First-principles data

In2B2AsSb3 in #25 by PBEsol -> atomic volume 24 A^3/atom
Co7Ir in #225 by r2SCAN -> magnetization M 1.8 μB/atom
AlNbTaTi in #216 by r2SCAN -> c44 68.27 GPa, ν (Hill average) 0.353, polycrystalline P-wave velocity 5.202 km/s, isotropic aggregate V_S 2.479 km/s, elastic Debye temperature θ_D 322.4 K
Ba3Hf3Sb5P in Cm by HSE06 -> calculated energy gap 0.0 eV
vanadium monoboride (VB) in #62 by r2SCAN+rVV10 -> calculated energy gap 0.0 eV; vs experiment: VB (Cmcm): band gap = 0 eV (metallic, no gap)
Au7Ni in #225 by PBEsol -> compression modulus 180 GPa
GaIn3Te4I4 in #1 by r2SCAN+D3(BJ) -> m_e* 0.40 m_0
Ir3Ni in #221 by HSE12s (remark: doubtful) -> lowest zone-centre optic mode frequency (negative when imaginary) 123.5 cm^-1
PdTeSe in P3m1 by optB86b-vdW -> atomic volume 22 A^3/atom
Mg2Zn3Se3S2 in Cm by r2SCAN -> m_e* 0.19 m_0
PbSn3Si2 in #44, (100) biaxial strain, ε = +2.4% by HSE06 -> atomic volume 31 A^3/atom
Nb7Au in P4/mmm by LAK -> density of states within about 0.2 eV of the Fermi energy 0.784 states/eV per atom
Ta2VCrCo2 in C2/m by optPBE-vdW -> formation energy from the elements -0.2 eV atom⁻¹
Sr2Sb2O2S3 in #12, (001) biaxial strain, ε = -2.4% by r2SCAN -> atomic volume 21 A^3/atom
MgSrBaB2S6 in #8 by PBEsol -> atomic volume 21 A^3/atom
Zn3LiTlO4 in #8, lattice fixed to that of TlLiCd3O4 by r2SCAN -> mean distance to the closest neighbouring atom 2.110 angstrom, average distance from the Zn site to its first coordination shell 2.147 angstrom
A15 V3Sn in Pm-3n by PBEsol -> density of states within about 0.2 eV of the Fermi energy 1.613 states/eV per atom
Al2ScIn3Sb6 in #25 by HISS -> calculated E_g^dir 1.523 eV, reciprocal of the direction-averaged inverse hole effective mass 0.265 m_0
ordered CdSe0.5Te0.5 in #122 by HSE06 -> calculated energy gap 1.4 eV
antimony(V) selenide (Sb2Se5) in #15 by PBEsol (remark: without LO-TO splitting) -> maximum zone-center phonon frequency (no LO-TO splitting) 219 cm^-1
Ag2LaMg in #166 by LDA -> atomic volume 22 A^3/atom
Ga2SrSe2Te2 in #66 by vdW-DF3-opt1 -> reciprocal of the direction-averaged inverse hole effective mass 0.594 m_0
WAu2S4 in #121, lattice fixed to that of Ag2WS4 by LDA -> lowest zone-centre optic mode frequency (negative when imaginary) 40.98 cm^-1
Al2InP3 in #156, (0001) biaxial strain, ε = +1% by GFN1-xTB (tight binding) -> strain-induced change in total energy 1.875 meV per atom, mean in-plane stress (negative in compression) 1.270 GPa
orthorhombic LaGaO3 in Pnma, +0.75% biaxial strain in the (001) plane by optB88-vdW -> calculated energy gap 3.5 eV; vs experiment: unstrained LaGaO3 (Pnma): band gap = 4.4 eV
Cu3AgCl4 in I-42m, +1.6% biaxial strain in the (001) plane, other dimensions held by r2SCAN -> lowest zone-centre optic mode frequency (negative when imaginary) 24.53 cm^-1
D022 Pd3Nb in #139 by r2SCAN -> a-axis length 3.901 angstrom, unit-cell edge length c 8.027 angstrom, mass per unit volume 11.21 g/cm3, mean distance to the closest neighbouring atom 2.758 angstrom, smallest first-neighbour distance of niobium 2.758 angstrom, longest center-to-vertex distance in the Nb coordination polyhedron 2.798 angstrom; vs experiment: a = 3.895, c = 7.913 Å (D022)
InPtHfLi in #216 by r2SCAN+rVV10 -> m_e* 1.26 m_0
HgZn2PbSe2Te2 in #8 by r2SCAN -> lowest zone-centre optic mode frequency (negative when imaginary) 21.46 cm^-1, mean clamped-ion dielectric constant 8.894, polarization-averaged long-wavelength refractive index 2.982
CuScMg in #63 by LDA (remark: doubtful: it includes the strain energy of another functional's geometry) -> formation energy from the elements -0.2 eV atom⁻¹
HgZnTe2 in P-4m2, -1.5% biaxial strain in the (001) plane by evGW@r2SCAN -> calculated energy gap 1.0 eV
Zn2CdS2Te in #44 by BEEF-vdW -> formation energy from the elements -0.6 eV atom⁻¹